- AsBiMnO$_5$ (space group No. 2): r²SCAN+U net spin moment 0.0 μ_B/atom
- CrNaO$_8$W$_2$ (space group No. 13): r²SCAN+U net spin moment 0.0 μ_B/atom
- Al$_2$O$_4$Sr (space group No. 4): HSE06 calculated direct band gap 6.04 eV, calculated E$_g$^SOC 5.95 eV; vs experimental value: band gap 6.5 eV, optical gap 6.5 eV (onset of fundamental absorption in VUV spectra)
- Y4Al4O11 (space group P1): r²SCAN electronic part of the relative permittivity at the r²SCAN level 4.64